With rev-vdW-DF2, we obtain for InNiSi in I4mm, No. 107 an energy of formation of 0.03 eV per atom.
With revPBE, we obtain for ZnHgCdS3 in Imm2, No. 44 an energy of formation of -0.57 eV per atom.
Calculations on WC-type hafnium monosulfide in P-6m2, No. 187 with r2SCAN meta-GGA (remark: without LO-TO splitting) yield a top optical phonon of 318 cm⁻¹.
With PBEsol+SOC, we obtain for Ti2SeS in P-6m2, No. 187 (remark: doubtful: it includes the strain energy of another functional's geometry) an energy of formation of -1.40 eV per atom.
Calculations on rock-salt vanadium mononitride with DFT-LDA yield a density of states within about 0.2 eV of the Fermi level of 0.778 states/eV per atom, a shear modulus (Hill average) of 182.9 GPa, a Young's modulus (Hill average) of 469.5 GPa, an elastic constant C11 of 739.2 GPa, an elastic constant C12 of 171.9 GPa and an elastic constant C44 of 135.4 GPa. Experiment gives it a shear modulus of 142 GPa (NaCl type) and a Young's modulus of 380 GPa (cubic, 298 K). Experiment gives VN (Fm-3m) a C12 of 135 GPa (film, line-focus acoustic microscopy). Experiment gives VN (cubic, Fm-3m) a C11 of 530 GPa (epitaxial single-crystal film on MgO(001), 1.2 um thick, SAW velocity directional variation) and a C44 of 132 GPa (epitaxial single-crystal film on MgO(001), 2.6 um thick, SAW velocity directional variation).
With GFN1-xTB (tight binding), we obtain for AlGa3N4 in Cm, No. 8 (-1.5% uniaxial strain along [001]) an energy relative to the unstrained cell of 1.304 meV/atom and a uniaxial stress, positive in tension of -2.165 GPa.
With rev-vdW-DF2, we obtain for GeGa2Te4 in R3m (-0.8% biaxial strain in the (0001) plane) a calculated band gap of 0.00 eV.
With PET-OMAD-S+D3(BJ) (machine-learned potential), we obtain for Sn4S5Se3 in Cm, No. 8 a volume of 22.0 Å³ per atom.
Calculations on ErGd2Ni3Ga8 in Immm with PBE+U yield a volume of 17.5 Å³ per atom.
With GGA-PBEsol, we obtain for In2Al5As7 in I-4m2 (-3% biaxial strain in the (110) plane) a volume of 23.6 Å³ per atom.
With GGA-PBE, we obtain for Ga4NP2As in R3m, No. 160 a density of 4.634 g/cm³, a mean distance to the nearest neighbour of 2.250 Å, a lattice constant a of 3.788 Å, a lattice constant c of 37.18 Å and a mean distance from the Ga site to its first shell of neighbours of 2.319 Å.
With SevenNet-l3i5 (machine-learned potential), we obtain for Ga2NiTa in I4/mmm, No. 139 (remark: without LO-TO splitting) a top optical phonon of 198 cm⁻¹.
Calculations on zinc-blende cadmium sulphide in F-43m, No. 216 (-0.5% biaxial strain in the (110) plane) with GGA-PBEsol (remark: doubtful) yield a static permittivity of 9.8. In the lab, unstrained CdS (P63mc) shows a static permittivity of 9.02 (single crystal, 300 K, component for shear acoustic mode).
With GGA-PBEsol, we obtain for CuCo in Cmmm, No. 65 a lattice constant a of 2.601 Å, a lattice constant b of 4.033 Å, a lattice constant c of 4.173 Å, a density of 9.294 g/cm³, a mean distance to the nearest neighbour of 2.399 Å and a shortest distance from Cu to its first shell of neighbours of 2.399 Å.
With GW (G0W0@PBE), we obtain for In2GeSiO7 in Cm, No. 8 a calculated smallest direct gap of 4.361 eV.
Calculations on AlAg2Co in P3m1, No. 156 with r2SCAN meta-GGA yield a density of states within about 0.2 eV of the Fermi level of 0.386 states/eV per atom, a mean Fermi velocity of 5.970 10⁵ m/s and a spin polarisation near the Fermi level of -12.70 %.
With DFT-LDA, we obtain for cubic magnesium stannide (remark: without LO-TO splitting) a top optical phonon of 221 cm⁻¹. Experimentally, Mg2Sn (Fm-3m) has a highest zone-centre phonon of 221 cm⁻¹ (antifluorite, ceramic, 300 K, Raman spectroscopy).
With r2SCAN+D4, we obtain for Al4TeSeS2 in P3m1 a calculated smallest direct gap of 1.667 eV.
Calculations on Cu3Au-type Pt3Zn (on the lattice of NiPt3) with WC yield a density of states within about 0.4 eV of the Fermi level of 0.759 states/eV per atom.
Calculations on ZrCo2K2O6 in C2/m, No. 12 with PBE+U yield a net moment of 0.00 μB per atom.
With r2SCAN meta-GGA, we obtain for Ti5S8 in C2/m, No. 12 (-1.2% biaxial strain in the (001) plane) a longest distance from S to its first shell of neighbours of 2.482 Å and a strain normal to the (001) plane of 0.624 %.
Calculations on Sn2SSe in Amm2 (on the lattice of Pb2SSe) with DFT-LDA yield a calculated band gap of 0.58 eV.
With PET-MAD-S 1.6 (machine-learned potential), we obtain for Ba2HfTiSe6 in Pmm2 a volume of 27.3 Å³ per atom.
Calculations on a two-dimensional structure of phosphorus (-1.6% biaxial strain in its plane) with vdW-DF-C09 yield an electron affinity of 4.40 eV.
Calculations on Sn2ZrSr3O9 in Cmmm, No. 65 (-2% biaxial strain in the (010) plane) with GGA-PBEsol yield a lattice constant a of 5.654 Å, a lattice constant b of 17.57 Å, a lattice constant c of 4.020 Å, a density of 6.119 g/cm³, a mean distance to the nearest neighbour of 2.179 Å and a shortest distance from Sr to its first shell of neighbours of 2.827 Å.
Calculations on AlInN2 in P3m1, No. 156 (+2.25% uniaxial strain along [1-100], other dimensions held) with GGA-PBEsol (remark: doubtful) yield a mean electronic relative permittivity of 6.536 and a long-wavelength refractive index (mean over directions) of 2.557.
Calculations on Al2GaAs3 in P3m1, No. 156 (-1.6% uniaxial strain along [1-100]) with DFT-LDA yield a calculated smallest direct gap of 1.088 eV.
Calculations on Sc2LaS4I in P4/mmm, No. 123 with r2SCAN meta-GGA yield an energy of formation of -2.07 eV per atom.
Calculations on Ga3AlP4 in P-43m, No. 215 (+3% biaxial strain in the (001) plane, other dimensions held) with GFN1-xTB (tight binding) yield an energy relative to the unstrained cell of 18.08 meV/atom and a mean in-plane stress, positive in tension of 4.064 GPa.
Calculations on HgCdPBr in Pmm2, No. 25 (+1.5% uniaxial strain along [010]) with GGA-PBEsol yield a volume of 29.3 Å³ per atom.
With PET-OMat-S (machine-learned potential), we obtain for Hg3Bi in Fm-3m a lowest optical phonon at the zone centre (negative if imaginary) of 25.30 cm⁻¹.
Calculations on Ga2InAsSb2 in Imm2 with GGA-PBE yield a volume of 30.0 Å³ per atom.